First-principles data

Formula; Symmetry; Theory; Remark; Calculated band gap [eV]; expt.
tetragonal strontium cadmium oxide Sr4CdO5; I4/m; r²SCAN; -; 2.9; -
triclinic CaGeO3 (calcium metagermanate); P-1; HSE06; -; 5.2; -
hexagonal Ca-Zn-In compound Ca6Zn2In; P-62m; r²SCAN+rVV10; -; 0.0; -
monoclinic Cu2Ga2SeTe3; C2; HSE06; -; 1.3; -
BiCuPdSe3; P212121; HSE06; -; 1.0; -
cubic barium tin oxide; -; DD-r²SCANH with spin-orbit coupling; -; 3.6; band gap 3.1 eV (perovskite)
SrZn2BeO4; I-42m; DD-r²SCANH with spin-orbit coupling; -; 4.7; -
tetragonal niobium vanadium sulfide NbV2S; I-42m; r²SCAN; -; 0.0; -
BaMg2S3; Immm; HSE06; -; 2.9; -
trigonal CaO6SiTe; P312; revTPSS; -; 3.6; -
monoclinic Cl5Gd2I; Pm; HSE06; -; 3.5; -
hexagonal O26Si4Sr3Ta6; P-62m; r²SCAN; -; 3.7; -
Mg3Nb2O8; Cmce; G0W0 with spin-orbit coupling; -; 7.2; -
wurtzite silicon carbide; -; HSE06; -; 3.2; band gap 3.2 eV (2H)
rhombohedral Fe-Co compound Fe5Co2; R-3m; r²SCAN+rVV10; -; 0.0; -
Ba3Sc2O5I2; I4/mmm; HSE06+D3; -; 4.7; -
monoclinic ClSTb; P2_1/c; HSE06; 4f levels left out; 3.7; -
monoclinic Mn7O14Si3; P2_1; HSE06; -; 2.2; -
chalcopyrite magnesium germanium arsenide; -; DD-r²SCANH with spin-orbit coupling; -; 1.7; -
tetragonal GeS2 (germanium(IV) sulfide); I-42d; HSE06; -; 3.7; GeS2 (phase not stated): band gap 3.4 eV
trigonal K2P2S6Sn; P-3; evGW0; -; 1.9; -
cubic Sm-Mg-Al compound SmMgAl4; F-43m; r²SCAN; 4f levels left out; 0.0; -
trigonal BBrO3Pb2; P321; HSE06; -; 4.3; band gap 3.33 eV (UV absorption edge)
cubic mercury beryllium selenide Hg3BeSe4; P-43m; HSE06; -; 0.8; -